compound; symmetry; system; method; result; expt.
Li2PdH4; I4/mmm; -1.5% biaxial strain in the (001) plane; MACE-MPA-0 (machine-learned potential); "total energy per atom referenced to zero strain 1.181 meV atom⁻¹; average in-plane normal stress (+ tensile, − compressive) -1.311 GPa"; -
HfSnGe2O8; Cmm2, orthorhombic; ε_biax = +0.75% in the (001) plane; PBEsol; "a 6.547 Å; lattice parameter b 6.586 Å; unit cell dimension c 6.096 Å; density 7.207 g/cm3; average nearest-neighbor distance 1.932 Å; shortest Ge–neighbor distance in the first coordination shell 1.898 Å"; -
PtRh2Ni3Al6; Pmm2, orthorhombic; ε_biax = +1.5% in the (100) plane; PBEsol; "a 2.841 Å; lattice parameter b 5.927 Å; unit cell dimension c 9.178 Å; density 7.938 g/cm3; average nearest-neighbor distance 2.540 Å; shortest Rh–neighbor distance in the first coordination shell 2.552 Å"; -
Na3LiNb4O12; C2, monoclinic; ε_biax = -0.75% in the (001) plane; r²SCAN; "a 5.513 Å; lattice parameter b 8.952 Å; unit cell dimension c 10.79 Å; density 3.988 g/cm3; average nearest-neighbor distance 1.970 Å; shortest O–neighbor distance in the first coordination shell 1.872 Å"; -
CdHgSSe; P3m1, trigonal; -; r²SCAN; cell volume per atom 27.5 Å3/atom; -
NaAuC2N2; R-3; +1% biaxial strain in the (0001) plane; r2SCAN+D4; cell volume per atom 17.1 Å3/atom; -
In5GaAl2N8; Cm, monoclinic; ε_biax = -3.6% in the (001) plane; GFN1-xTB (tight binding); cell volume per atom 14.8 Å3/atom; -
Cu2SnAg; P-6m2, hexagonal; -; PBE; lowest zone-center optical phonon frequency (negative if imaginary) 77.89 cm-1; -
ε-TiH2; I4/mmm, tetragonal; -; PBEsol; B0 151 GPa; bulk modulus = 142 GPa (powder, synchrotron X-ray diffraction to 90 GPa)
Sc2Ge2Te5; P-3m1, trigonal; ε_biax = -2% in the (0001) plane; B3LYP; calculated minimum direct energy gap 1.636 eV; -
Pd8Ge3Si; Pmm2, orthorhombic; under 4 GPa pressure; LDA; cell volume per atom 13.9 Å3/atom; -
YAlO3; R-3, rhombohedral; -; GW (G0W0@PBE); calculated minimum direct energy gap 6.893 eV; -